Calculated properties

Task: estimate the OFR2 result for Nb2Cu3Ir [P63/mmc] (remark: doubtful: it includes the strain energy of another functional's geometry).
Answer: E_f -0.09 eV per atom

Q: What does MS-B86bl give for BaLaFe2O5 [P4/mmm] (FM ordering) (remark: doubtful: it includes the strain energy of another functional's geometry)?
A: The E_f is -2.10 eV per atom.

Task: estimate the BEEF-vdW result for Rh4Fe [R-3m] (remark: doubtful: it includes the strain energy of another functional's geometry).
Answer: E_f 0.03 eV per atom

Task: estimate the PBEsol result for Ag2HgSiSe4 [Pmn2_1].
Answer: E_f -0.23 eV per atom

Task: estimate the r2SCAN+rVV10 result for C7H5P [Pc].
Answer: E_f 0.23 eV per atom

Task: estimate the AM05 result for K3Nb2S11 [C2/c] (remark: doubtful: it includes the strain energy of another functional's geometry).
Answer: E_f -0.81 eV per atom

Q: What does r²SCAN give for TaWIrNi5 [Amm2]?
A: The E_f is -0.24 eV per atom.

Q: What does r2SCAN+SOC give for TiNb6C2N5 [Imm2] (remark: doubtful: it includes the strain energy of another functional's geometry)?
A: The E_f is -1.11 eV per atom.

Task: estimate the optPBE-vdW result for ordered CsLaS0.5Se1.5 [P3m1].
Answer: E_f -1.95 eV per atom

Q: What does SCAN give for Sb2S2Se [R-3m] (remark: doubtful: it includes the strain energy of another functional's geometry)?
A: The E_f is -0.21 eV per atom.

Task: estimate the PET-MAD-S 1.6 (machine-learned potential) result for LaRu2GeSi [I4mm].
Answer: E_f -0.84 eV per atom

Q: What does MACE-MPA-0 (machine-learned potential) give for V4Fe5Ge [P4/mmm]?
A: The E_f is -0.14 eV per atom.

Q: What does r2SCAN+D4 give for AgBSe2 [C2/c] (remark: doubtful: it includes the strain energy of another functional's geometry)?
A: The E_f is -0.10 eV per atom.

Task: estimate the PBEsol result for ordered Hg0.4Zn0.6S0.2Se0.8 [R3m].
Answer: E_f -0.46 eV per atom

Q: What does SCAN+rVV10 give for C2H6Zn [P21/c] (remark: doubtful: it includes the strain energy of another functional's geometry)?
A: The E_f is -0.06 eV per atom.

Task: estimate the LDA result for fct iron platinum (remark: doubtful: it includes the strain energy of another functional's geometry).
Answer: E_f -0.13 eV per atom
Experimentally, it has a formation enthalpy of -45.9 kJ/mol, or -0.238 eV per atom (give or take 0.02).

Q: What does PBEsol give for Sn3NbN [Pm-3m]?
A: The E_f is 0.57 eV per atom.

Q: What does LDA give for ordered Zn0.5Cd0.5S0.25Se0.75 [P-42_1m] (remark: doubtful: it includes the strain energy of another functional's geometry)?
A: The E_f is -0.58 eV per atom.

Q: What does PBEsol give for BaHgP [P6_3/mmc]?
A: The E_f is -0.62 eV per atom.

Q: What does PBEsol give for Ti3TaTl2C2 [P3m1]?
A: The E_f is -0.61 eV per atom.

Q: What does PBEsol give for PdAu5Ni4 [Cmmm]?
A: The E_f is 0.06 eV per atom.

Q: What does LDA give for SnSi3O8 [C2] (remark: doubtful: it includes the strain energy of another functional's geometry)?
A: The E_f is -2.65 eV per atom.

Task: estimate the OFR2 result for PdFe15 [Pm-3m] (remark: doubtful: it includes the strain energy of another functional's geometry).
Answer: E_f 0.02 eV per atom

Task: estimate the AM05 result for YCdAl4 [F-43m].
Answer: E_f -0.16 eV per atom

Task: estimate the LDA result for C5H3Br2N [Fmm2].
Answer: E_f 0.00 eV per atom

Q: What does r2SCAN+rVV10 give for Pb3Cl4Br2 [P-3m1]?
A: The E_f is -1.35 eV per atom.

Q: What does HSE06 give for AgGe2P3 [Imm2]?
A: The E_f is -0.01 eV per atom.

Q: What does MACE-MPA-0 (machine-learned potential) give for Sc4NiAu2Ga [R-3m]?
A: The E_f is -0.66 eV per atom.

Task: estimate the MACE-MPA-0 (machine-learned potential) result for dinickel nitride (Ni2N) [P4_2/mnm].
Answer: E_f 0.11 eV per atom

Q: What does SCAN+rVV10 give for SrCoNiP2 [F222] (F222 order) (remark: doubtful: it includes the strain energy of another functional's geometry)?
A: The E_f is -0.85 eV per atom.

Q: What does r2SCAN+D3(BJ) give for ordered Rb1.5Na0.5AuBi [Pm] (remark: doubtful: it includes the strain energy of another functional's geometry)?
A: The E_f is -0.46 eV per atom.

Q: What does rev-vdW-DF2 give for Ti2W2SSe7 [P3m1]?
A: The E_f is -0.81 eV per atom.